Crystal	Symmetry	Case	expt.	Theory	Remark	Result
ordered Mo$_{0.25}$W$_{0.75}$S$_{1.5}$Se$_{0.5}$	No. 8	uniaxially strained by +1.6% along [001]	-	GFN1-xTB (tight binding)	doubtful	electron band mass 1.00 m0
W$_2$ZrS$_3$Se$_3$	-	2D form	-	GGA-PBE	doubtful	valence band maximum below the vacuum level 5.64 eV
Ge$_2$SiN$_4$	No. 160	(11-20) in-plane biaxial strain of +3%	-	PET-OMAD-S (machine-learned potential)	-	V/N 9.8 Å^3/atom
LaLi$_2$Al$_3$	No. 191	-	-	GGA-PBEsol	-	frequency of the lowest Γ-point optical mode (negative values denote imaginary frequencies) 112.0 cm-1
ordered TiSi$_{0.625}$Ge$_{0.375}$	No. 12	(100) in-plane biaxial strain of -3%	-	GGA-PBE	-	energy relative to the unstrained structure 18.40 meV atom⁻¹; average in-plane stress (tensile positive) -6.876 GPa
PdNi$_3$Al$_4$	No. 123	-	-	rSCAN	-	near-Fermi-level density of states (DOS, window half-width ≈ 0.2 eV) 0.373 states/eV per atom
Li2MnCoAs2	P-4m2	-1.6% uniaxial strain along [100]	-	GGA-PBE	doubtful	near-Fermi-level density of states (DOS, window half-width ≈ 0.2 eV) 0.618 states/eV per atom; spin polarization near the Fermi level -5.71 %; max. atomic spin moment m$_s$ 2.505 μB; energy relative to the unstrained structure 1.097 meV atom⁻¹; uniaxial tensile stress (negative in compression) -1.208 GPa
MgZn2O3	P63mc	+2.4% uniaxial strain along [1-100]	-	rigid-ion Morse (force field)	-	V/N 11.8 Å^3/atom
W$_4$As$_3$Te$_2$Br$_3$	No. 6	-	-	r²SCAN+rVV10	doubtful: it includes the strain energy of another functional's geometry	E$_{form}$ 0.00 eV atom⁻¹
WZrSeTe$_3$	No. 156	uniaxially strained by -1.5% along [1-100]	-	WC	-	calculated band gap 0.00 eV
AgAsSe$_2$	No. 156	-	AgAsSe2 (R-3m): volume 22.54 Å³/atom (diffraction)	SevenNet-l3i5 (machine-learned potential)	-	V/N 28.0 Å^3/atom
IrRh$_2$Co$_3$	No. 8	+6.75% [010]/[001] shear strain	-	DFT-LDA	-	calculated band gap 0.00 eV
Eu$_3$Fe$_2$Rh$_6$B$_6$	No. 69	-	-	PBE+U	-	magnetic moment per atom 1.22 μB/atom
ordered Si$_{0.5}$Ge$_{0.5}$	No. 45	-	-	GGA-PBEsol	-	near-Fermi-level density of states (DOS, window half-width ≈ 0.2 eV) 0.148 states/eV per atom
MgY$_2$S$_4$	No. 187	-	MgY2S4 (phase not stated): band gap 2.38 eV (monoclinic)	HSE	-	calculated band gap 2.68 eV
ordered MoSi$_{0.5}$Ge$_{1.5}$	No. 6	at 15 GPa	-	GGA-PBE	-	near-Fermi-level density of states (DOS, window half-width ≈ 0.4 eV) 0.123 states/eV per atom
SnMo$_3$S$_8$	No. 44	-	-	DFT-LDA	-	V/N 18.0 Å^3/atom
AsBr2CsSn2	P-6m2	-	-	r²SCAN	-	bulk modulus B 30 GPa
NaLaZr$_2$O$_6$	No. 51	(010) in-plane biaxial strain of +3.6%	-	r²SCAN	doubtful	directionally averaged hole effective mass (harmonic mean) 4.618 m0
FeCoNi	I4mm	-	-	SCAN	-	calculated band gap 0.00 eV
VHfZrNbO8	No. 82	-	-	DFT-LDA	-	max. atomic spin moment m$_s$ 1.561 μB
ZrSiC$_2$	No. 186	uniaxially strained by -0.75% along [0001]	-	r²SCAN	-	V/N 13.3 Å^3/atom
sphalerite (ZnS)	-	-	bulk modulus 75 GPa (zincblende)	GGA-PBE	-	bulk modulus B 68 GPa
SnWO$_5$	No. 26	uniaxially strained by +2% along [001]	-	GGA-PBEsol	-	energy relative to the unstrained structure 0.582 meV atom⁻¹; uniaxial tensile stress (negative in compression) 0.604 GPa